Simulation summary

## PrFe4P12 [Im-3]
HSE06+D3 results
a: 7.650 angstrom
observed: a = 7.812 Å (single crystal, 300 K, synchrotron X-ray azimuthal scan)

## ottemannite Sn2S3 [Pnma]
r2SCANh results
computed smallest direct band-gap energy Eg,dir: 1.66 eV

## K2Si2O5 [Cc]
r2SCAN+rVV10 results
volume: 15 Å^3/atom
observed: volume = 15.15 Å³/atom (150 K, diffraction)

## BaMnO3 [P6_3mc], structure from r2SCAN with a Hubbard U correction
HSE results
computed bandgap: 3.9 eV

## Ho-211 (BaHo2CuO5)
r2SCAN+U results
volume: 13 Å^3/atom
observed: volume = 13.67 Å³/atom (diffraction)

## BaFe2Se3 [Pnma]
r2SCAN+rVV10 results
remark: in its own antiferromagnetic order
total magnetic moment per atom: 0.0 Bohr magnetons per atom

## ilmenite NiTiO3 [R-3]
LDA results
Ni spin moment: 1.36 μ_B
observed: ordered moment = 2.2 μB (trigonal, for Ni, 4.2 K)

## rocksalt NiO, at the r2SCAN geometry
HSE results
remark: on the structure from r²SCAN
optical dielectric constant: 5.12
observed: electronic permittivity = 5.4

## fluorite-type CoSi2
r²SCAN results
cohesive energy per atom: 5.09 eV/atom
observed: cohesive energy = 341.1 kcal/mol (latent heat of sublimation)

## Cu3PS4 [Pmn21]
BLYP results
computed smallest direct band-gap energy Eg,dir: 0.64 eV

## In(OH)3 [R-3]
revTPSS results
a: 11.398 angstrom
unit cell dimension c: 6.912 angstrom

## monoclinic InNbO4
r2SCAN+D3 results
compression modulus: 184 GPa
observed: bulk modulus = 179 GPa (powder, synchrotron X-ray diffraction under pressure)

## MnSO4 [Cmcm]
AM05 results
volume: 12 Å^3/atom
observed: volume = 12.09 Å³/atom (diffraction)

## BaHgSe2 [Pmc2_1]
BEEF-vdW results
ΔHf: -1.1 eV/atom

## MnPS3 [C2/m]
r²SCAN results
volume: 21 Å^3/atom

## pyrite-type OsTe2
HSE results
a: 6.398 angstrom
observed: a = 6.382 Å (pyrite type)

## scheelite CaWO4
revPBE+D3 results
remark: the highest polar mode's
Γ-point TO mode frequency: 775 1/cm

## KPb2Cl5 [P21/c]
r2SCAN0 results
remark: it relaxed far from the starting structure; without LO-TO splitting
top zone-centre optical mode: 220 1/cm

## Tl4Nb2S11 [P-1], r2SCAN+rVV10 optimized structure
DD-RSH-CAM with spin-orbit coupling results
computed bandgap: 2.1 eV

## Cs2AgSbCl6 double perovskite
r²SCAN results
ΔHf: -1.5 eV/atom

## alpha-MgH2, at the r2SCAN geometry
G₀W₀@HSE06 results
computed smallest direct band-gap energy Eg,dir: 7.46 eV

## antiperovskite MgNi3C
RPBE results
volume: 11 Å^3/atom

## type-I clathrate Ba4Au3Ge20
r2SCAN+rVV10, corrected for spin-orbit coupling results
ΔHf: -0.4 eV/atom

## C14 YOs2
BEEF-vdW results
a: 5.324 angstrom
unit cell dimension c: 8.903 angstrom
observed: a = 5.307, c = 8.79 Å (hexagonal Laves C14, MgZn2-type, 300 K, powder XRD)

## epsilon-FeSi [P213]
B3LYP results
computed bandgap: 0.6 eV
observed: band gap = 0.06 eV (ε, B20)

## colquiriite-type LiSrAlF6
vdW-DF3-opt2 results
polycrystalline shear modulus G: 32.1 GPa
isotropic Young's modulus: 82.6 GPa
orientation-averaged Poisson's ratio: 0.286
C11: 106 GPa
C12: 38.8 GPa
C13: 47.6 GPa
observed: Young's modulus = 109 GPa (trigonal, 300 K)

## rocksalt EuTe
PBE0 results
computed smallest direct band-gap energy Eg,dir: 2.54 eV

## Cr2AlC MAX phase [P63/mmc]
BEEF-vdW results
volume: 11 Å^3/atom

## C15 HfZn2 [Fd-3m]
r²SCAN results
ΔHf: -0.3 eV/atom

## Na2CdGe2S6 [Cc]
PBE+D3 results
volume: 24 Å^3/atom
observed: volume = 23.93 Å³/atom (293 K, diffraction)

## CsDyCdSe3 [Cmcm]
revPBE results
ΔHf: -1.3 eV/atom

## Sm2O3 [C2/m]
HSEsol results
remark: 4f levels left out
computed bandgap: 5.2 eV
observed: Sm2O3 (B-form, C2/m): optical gap = 5.04 eV (film, 298 K, UV absorption edge)